First-principles data

[PBE+D3] eulytite (bismuth orthosilicate): polycrystalline shear modulus G = 52.8 GPa, polycrystalline elastic modulus E = 125 GPa, isotropic Poisson's ratio = 0.184, c11 = 143 GPa, c12 = 27.4 GPa, c13 = 27.4 GPa
[PBE+D3] Ca₄LaO(BO₃)₃ (lanthanum calcium oxyborate) (space group #8): polycrystalline shear modulus G = 39.1 GPa, polycrystalline elastic modulus E = 104 GPa, isotropic Poisson's ratio = 0.324, c11 = 152 GPa, c12 = 65.0 GPa, c13 = 80.8 GPa
[DFT-HSE06] Cr (chromium) (space group #229): polycrystalline shear modulus G = 100 GPa, polycrystalline elastic modulus E = 219 GPa, isotropic Poisson's ratio = 0.0897, c11 = 225 GPa, c12 = 21.0 GPa, c13 = 21.0 GPa [experiment: shear modulus 115.4 GPa, Young's modulus 280 GPa, Poisson's ratio 0.21 (bcc), C11 350 GPa (single crystal, 293 K), C12 67.8 GPa (single crystal, 300 K)]
[r²SCAN+D3] cubic potassium manganese fluoride: polycrystalline shear modulus G = 31.6 GPa, polycrystalline elastic modulus E = 82.5 GPa, isotropic Poisson's ratio = 0.307, c11 = 130 GPa, c12 = 42.0 GPa, c13 = 42.0 GPa [experiment: shear modulus 30.96 GPa (cubic perovskite, 298 K, Hill average of single-crystal elastic constants, ultrasonic pulse), Poisson's ratio 0.294 (cubic perovskite, 298 K, Hill average of single-crystal elastic constants, ultrasonic pulse), C11 115.3 GPa (perovskite, 293 K, sound velocity), C12 39.7 GPa (perovskite, 293 K, sound velocity)]
[DFT-r2SCAN] W₅B₂₁ (space group #176): polycrystalline shear modulus G = 256 GPa, polycrystalline elastic modulus E = 596 GPa, isotropic Poisson's ratio = 0.162
[B3LYP] scheelite-type hafnium germanate: polycrystalline shear modulus G = 101 GPa, polycrystalline elastic modulus E = 264 GPa, isotropic Poisson's ratio = 0.303, c11 = 424 GPa, c12 = 173 GPa, c13 = 135 GPa
[RPBE] LaRu4Sb12 (space group Im-3): polycrystalline shear modulus G = 47.4 GPa, polycrystalline elastic modulus E = 121 GPa, isotropic Poisson's ratio = 0.272, c11 = 177 GPa, c12 = 44.1 GPa, c13 = 44.1 GPa [experiment: C11 167.6 GPa (single crystal, 77 K, ultrasound)]
[RPBE] ZrB₁₂ (zirconium dodecaboride) (space group #225): polycrystalline shear modulus G = 200 GPa, polycrystalline elastic modulus E = 464 GPa, isotropic Poisson's ratio = 0.157, c11 = 421 GPa, c12 = 128 GPa, c13 = 128 GPa [experiment: C11 443 GPa (low-temperature measurement), C12 129 GPa (low-temperature measurement)]
[rev-vdW-DF2] NbRh3 (space group Pm-3m): polycrystalline shear modulus G = 155 GPa, polycrystalline elastic modulus E = 390 GPa, isotropic Poisson's ratio = 0.256, c11 = 420 GPa, c12 = 189 GPa, c13 = 189 GPa
[DFT (LDA)] C16 Zr₂Ni (space group #140): polycrystalline shear modulus G = 26.3 GPa, polycrystalline elastic modulus E = 74.3 GPa, isotropic Poisson's ratio = 0.411, c11 = 190 GPa, c12 = 140 GPa, c13 = 103 GPa [experiment: C11 159 GPa (CuAl2 (C16) type), C12 128.2 GPa (single crystal, 293 K), C13 85 GPa (CuAl2 (C16) type); Zr2Ni (I4/mcm): Young's modulus 76.82 GPa (polycrystal, film, nanoindentation)]
[HSE06+D3] BaV2O6·H2O (space group P212121): polycrystalline shear modulus G = 18.9 GPa, polycrystalline elastic modulus E = 48.5 GPa, isotropic Poisson's ratio = 0.283, c11 = 66.3 GPa, c12 = 33.6 GPa, c13 = 26.7 GPa
[DFT-PBEsol] zincblende aluminum antimonide: polycrystalline shear modulus G = 29.1 GPa, polycrystalline elastic modulus E = 74.0 GPa, isotropic Poisson's ratio = 0.271, c11 = 80.8 GPa, c12 = 40.3 GPa, c13 = 40.3 GPa [experiment: shear modulus 31.9 GPa, Young's modulus 83 GPa (polycrystal, 298 K), Poisson's ratio 0.268 (isotropic average of measured elastic constants), C11 89.4 GPa (cubic ZnS structure), C12 44.27 GPa (single crystal, 300 K)]
[HSE06+D3] antifluorite Mg2Ge (space group Fm-3m): polycrystalline shear modulus G = 53.4 GPa, polycrystalline elastic modulus E = 124 GPa, isotropic Poisson's ratio = 0.162, c11 = 132 GPa, c12 = 26.1 GPa, c13 = 26.1 GPa [experiment: shear modulus 46.8 GPa (Voigt average from measured stiffnesses), C11 117.9 GPa (sound velocities), C12 23 GPa]
[HSE06+D3] rock-salt AgCl (space group Fm-3m): polycrystalline shear modulus G = 9.55 GPa, polycrystalline elastic modulus E = 27.0 GPa, isotropic Poisson's ratio = 0.412, c11 = 75.9 GPa, c12 = 38.7 GPa, c13 = 38.7 GPa [experiment: shear modulus 8.1 GPa (rock salt, 300 K, Hill average of single-crystal constants, ultrasonic pulse), Young's modulus 20 GPa, Poisson's ratio 0.41 (cerargyrite), C11 60 GPa (NaCl structure), C12 36 GPa (single crystal, 298 K)]
[AM05] Be4Si2O7(OH)2 (space group Cmc21): polycrystalline shear modulus G = 72.4 GPa, polycrystalline elastic modulus E = 159 GPa, isotropic Poisson's ratio = 0.0987, c11 = 214 GPa, c12 = 6.1 GPa, c13 = 21.9 GPa
[r²SCAN+D4] cubic boron phosphide: polycrystalline shear modulus G = 176 GPa, polycrystalline elastic modulus E = 394 GPa, isotropic Poisson's ratio = 0.118, c11 = 366 GPa, c12 = 75.6 GPa, c13 = 75.6 GPa [experiment: shear modulus 136 GPa, Young's modulus 324 GPa, Poisson's ratio 0.19, C11 354 GPa (single crystal, picosecond interferometry at room temperature), C12 100 GPa (293 K)]
[AM05] ZnSO4·7H2O (space group P212121): polycrystalline shear modulus G = 12.6 GPa, polycrystalline elastic modulus E = 32.3 GPa, isotropic Poisson's ratio = 0.285, c11 = 41.4 GPa, c12 = 19.2 GPa, c13 = 17.1 GPa
[DFT-PBEsol] hcp yttrium (space group #194): polycrystalline shear modulus G = 26.7 GPa, polycrystalline elastic modulus E = 66.3 GPa, isotropic Poisson's ratio = 0.240, c11 = 76.5 GPa, c12 = 24.0 GPa, c13 = 24.0 GPa [experiment: shear modulus 25.8 GPa (hcp), Young's modulus 64.8 GPa (hcp), Poisson's ratio 0.265 (derived from other measured elastic data), C11 77.9 GPa (295 K, measured values compiled by Hearmon), C12 28.5 GPa (hcp, single crystal, 350 K), C13 21 GPa (hcp, single crystal, 350 K)]
[revPBE] LaB₆ (lanthanum hexaboride) (space group #221): polycrystalline shear modulus G = 125 GPa, polycrystalline elastic modulus E = 301 GPa, isotropic Poisson's ratio = 0.203, c11 = 458 GPa, c12 = 24.0 GPa, c13 = 24.0 GPa [experiment: Young's modulus 400 GPa, Poisson's ratio 0.2, C11 453 GPa, C12 18.2 GPa (single crystal, 300 K, sound velocity)]
[r²SCANh] scheelite yttrium lithium fluoride: polycrystalline shear modulus G = 34.4 GPa, polycrystalline elastic modulus E = 91.4 GPa, isotropic Poisson's ratio = 0.328, c11 = 127 GPa, c12 = 57.5 GPa, c13 = 65.6 GPa [experiment: shear modulus 32 GPa, Young's modulus 75 GPa, Poisson's ratio 0.32, C11 121 GPa (ultrasonic), C12 60.9 GPa (single crystal), C13 52.6 GPa (ultrasonic)]
[DFT-PBEsol] cubic perovskite BTO: polycrystalline shear modulus G = 117 GPa, polycrystalline elastic modulus E = 288 GPa, isotropic Poisson's ratio = 0.234, c11 = 319 GPa, c12 = 111 GPa, c13 = 111 GPa [experiment: Young's modulus 120 GPa (cubic, ceramic, above Tc), C11 214 GPa (cubic), C12 140 GPa (cubic); BaTiO3 (P4mm): Poisson's ratio 0.34 (ceramic, 298 K, about 99% dense, ultrasonic); BaTiO3 (tetragonal, P4mm): shear modulus 67 GPa (polycrystal, 293 K)]
[BLYP] half-Heusler ZrCoSb (space group F-43m): polycrystalline shear modulus G = 67.1 GPa, polycrystalline elastic modulus E = 169 GPa, isotropic Poisson's ratio = 0.262, c11 = 229 GPa, c12 = 63.5 GPa, c13 = 63.5 GPa [experiment: Young's modulus 207 GPa (half-Heusler, polycrystal, PEM)]
[PBE+D3] frankdicksonite (barium fluoride): polycrystalline shear modulus G = 24.3 GPa, polycrystalline elastic modulus E = 63.7 GPa, isotropic Poisson's ratio = 0.313, c11 = 89.7 GPa, c12 = 40.1 GPa, c13 = 40.1 GPa [experiment: shear modulus 25.1 GPa (fluorite), Young's modulus 65.4 GPa (298 K, Hill average of single-crystal elastic constants), Poisson's ratio 0.31 (cubic, polycrystal, 293 K), C11 90.4 GPa (fluorite, single crystal), C12 40 GPa (single crystal, 300 K, adiabatic)]
[RPBE] TiFe (space group #221): polycrystalline shear modulus G = 96.3 GPa, polycrystalline elastic modulus E = 246 GPa, isotropic Poisson's ratio = 0.274, c11 = 367 GPa, c12 = 88.6 GPa, c13 = 88.6 GPa [experiment: C11 310 GPa (B2 (CsCl type), ultrasonic resonance and velocity), C12 86 GPa (B2 (CsCl type), ultrasonic resonance and velocity)]
[LAK] Ti₂AlC MAX phase (space group #194): polycrystalline shear modulus G = 126 GPa, polycrystalline elastic modulus E = 295 GPa, isotropic Poisson's ratio = 0.168, c11 = 328 GPa, c12 = 65.1 GPa, c13 = 62.6 GPa [experiment: shear modulus 118 GPa (polycrystal, ultrasonic speeds of sound), Young's modulus 277 GPa (polycrystal, ultrasonic speeds of sound), Poisson's ratio 0.169 (300 K, resonant ultrasound spectroscopy)]
[optB88-vdW] C15 TaV2 (space group Fd-3m): polycrystalline shear modulus G = 32.2 GPa, polycrystalline elastic modulus E = 91.6 GPa, isotropic Poisson's ratio = 0.424, c11 = 253 GPa, c12 = 174 GPa, c13 = 174 GPa [experiment: shear modulus 47.8 GPa (10 K, resonant ultrasound spectroscopy), Poisson's ratio 0.375 (300 K, resonant ultrasound spectroscopy); TaV2 (alloy, Im-3m): Young's modulus 143.8 GPa (295 K, resonant ultrasound spectroscopy)]
[r²SCAN+D4] skutterudite CeRu₄Sb₁₂: polycrystalline shear modulus G = 60.4 GPa, polycrystalline elastic modulus E = 152 GPa, isotropic Poisson's ratio = 0.262, c11 = 216 GPa, c12 = 51.9 GPa, c13 = 51.9 GPa [experiment: C11 152 GPa (filled skutterudite, single crystal, 77 K, ultrasonic phase comparison)]
[r²SCAN+rVV10] cubic Cs₂KMnF₆: polycrystalline shear modulus G = 20.2 GPa, polycrystalline elastic modulus E = 52.5 GPa, isotropic Poisson's ratio = 0.298
[revTPSS] wurtzite zinc oxide (space group #186): polycrystalline shear modulus G = 33.8 GPa, polycrystalline elastic modulus E = 93.9 GPa, isotropic Poisson's ratio = 0.388, c11 = 189 GPa, c12 = 123 GPa, c13 = 111 GPa [experiment: shear modulus 47 GPa, Young's modulus 123.6 GPa (single crystal, 298 K), Poisson's ratio 0.345 (isotropic average of measured elastic constants), C11 209.7 GPa (single crystal, 300 K), C12 121.1 GPa (zincite, single crystal, 298 K), C13 104 GPa (zincite, single crystal, 298 K)]
[r²SCAN0] Bi4Ge3O12 (space group I-43d): polycrystalline shear modulus G = 47.9 GPa, polycrystalline elastic modulus E = 112 GPa, isotropic Poisson's ratio = 0.174, c11 = 123 GPa, c12 = 24.7 GPa, c13 = 24.7 GPa [experiment: C11 115.8 GPa (single crystal, 298 K), C12 27 GPa (single crystal, 298 K)]
[HSE06+D3] B2 TiCo (space group Pm-3m): polycrystalline shear modulus G = 116 GPa, polycrystalline elastic modulus E = 283 GPa, isotropic Poisson's ratio = 0.221, c11 = 303 GPa, c12 = 102 GPa, c13 = 102 GPa [experiment: shear modulus 54 GPa, Young's modulus 143 GPa, C11 203 GPa (rectangular parallelepiped resonance), C12 129 GPa (rectangular parallelepiped resonance)]
[B3LYP] GdFeO3 (space group Pnma): polycrystalline shear modulus G = 83.3 GPa, polycrystalline elastic modulus E = 216 GPa, isotropic Poisson's ratio = 0.299, c11 = 284 GPa, c12 = 137 GPa, c13 = 129 GPa